Simulation summary

We ran r2SCAN+U+rVV10 on Nb2VO7 (niobium vanadium oxide) (C2/c) and found that its volume is 11.2 Å³/atom.

We ran DFT (r2SCAN) on CaRu2Se5 (Pmn21) (no spin) and found that its volume is 20.2 Å³/atom.

We ran DFT (r2SCAN) on Lu4O5 (Pbca) and found that its volume is 15.5 Å³/atom.

When InGa5N4 (indium gallium nitride) (P3m1) is calculated with DFT (r2SCAN), the volume is 13.7 Å³/atom.

We ran DFT (r2SCAN) on Li2Cu2O3 (lithium copper oxide) (P2/m) and found that its volume is 9.7 Å³/atom.

We ran r2SCAN+rVV10 on Ga2Sn2O3 (P-1) and found that its volume is 15.3 Å³/atom.

When HoCoFeCl7 (holmium cobalt iron chloride) (P-1) is calculated with r2SCAN+U+rVV10, the volume is 25.9 Å³/atom.

We ran r2SCAN+rVV10 on Y2PtSe5 (yttrium platinum selenide) (P21/m) and found that its volume is 26.3 Å³/atom.

When SrYO2 (strontium yttrium oxide) (R-3m) is calculated with DFT (r2SCAN), the volume is 15.2 Å³/atom.

When V2MoO8 (vanadium molybdenum oxide) (Pmn21) (no spin) is calculated with r2SCAN+rVV10, the volume is 12.9 Å³/atom. In experiments on V2MoO8 (Cmm2), the volume is 13.18 Å³/atom (diffraction).

We ran r2SCAN+rVV10 on CuSnOF7 (P-1) and found that its volume is 12.5 Å³/atom.

We ran DFT (r2SCAN) on intermetallic NbMn4Al8 (I4/mmm) and found that its volume is 14.6 Å³/atom.

We ran r2SCAN+rVV10 on HfGeAs2 (P21/m) and found that its volume is 19.5 Å³/atom.

When CsSr4YAs4 (cesium strontium yttrium arsenide) (P2/m) is calculated with DFT (r2SCAN), the volume is 36.6 Å³/atom.

We ran r2SCAN+rVV10 on intermetallic Ga3Bi5 (I4/mmm) and found that its volume is 28.0 Å³/atom.

When ZnFeMoO4 (zinc iron molybdenum oxide) (Imma) is calculated with r2SCAN+U, the volume is 11.4 Å³/atom.

We ran r2SCAN+rVV10 on TlFeTe2 (thallium iron telluride) (Fdd2) and found that its volume is 32.6 Å³/atom.

When Ag3As2 (silver arsenide) (P4/mmm) is calculated with r2SCAN+rVV10, the volume is 18.3 Å³/atom.

We ran r2SCAN+rVV10 on Mg2(BO3)(OH) (Ama2) and found that its volume is 13.7 Å³/atom.

When Nb5Co4Ge (niobium cobalt germanide) (C2/m) is calculated with DFT (r2SCAN), the volume is 14.4 Å³/atom.

When Sc3ZrN (scandium zirconium nitride) (Pm-3m) is calculated with DFT (r2SCAN), the volume is 19.1 Å³/atom.

We ran r2SCAN+rVV10 on LiGdHfO4 (lithium gadolinium hafnium oxide) (Pnma) and found that its volume is 11.9 Å³/atom.

When NaCo2F6 (sodium cobalt fluoride) (P312) is calculated with r2SCAN+U, the volume is 12.7 Å³/atom.

When Y2ZnRuO6 (P212121) is calculated with DFT (r2SCAN), the volume is 12.4 Å³/atom.

When Ga3WN5 (gallium tungsten nitride) (Cmc21) is calculated with DFT (r2SCAN), the volume is 10.6 Å³/atom.

We ran DFT (r2SCAN) on MgMnScO4 (magnesium manganese scandium oxide) (R3m) and found that its volume is 11.2 Å³/atom.

When intermetallic La2FeGa6 (Fm-3m) is calculated with DFT (r2SCAN), the volume is 20.0 Å³/atom.

When PtGeF6 (Fm-3m) is calculated with DFT (r2SCAN), the volume is 16.0 Å³/atom.

We ran r2SCAN+rVV10 on GaS2 (gallium sulfide) (Ima2) and found that its volume is 22.6 Å³/atom.

When Ti2Se5 (titanium selenide) (P-3m1) is calculated with r2SCAN+rVV10, the volume is 22.4 Å³/atom.

When HgCd2BeTe4 (P3) is calculated with r2SCAN+rVV10, the volume is 31.4 Å³/atom.

When Ge2TeS6 (P2) is calculated with r2SCAN+rVV10, the volume is 25.6 Å³/atom.